Calculated properties

tetragonal TlCdCl (space group P4/nmm, #129) by HSE12 -> average volume per atom 31 A^3/atom
B1 indium mononitride, (110) biaxial strain, ε = -0.8% by DFT (r2SCAN) -> average volume per atom 12 A^3/atom [experiment: unstrained InN (P63mc): volume 15.39 Å³/atom (diffraction)]
hexagonal BaSiTeO6 (space group P-6c2, #188) by vdW-DF2 -> average volume per atom 15 A^3/atom
orthorhombic TlCd2PN4 (space group Pmn2_1, #31) by DFT (r2SCAN) -> average volume per atom 14 A^3/atom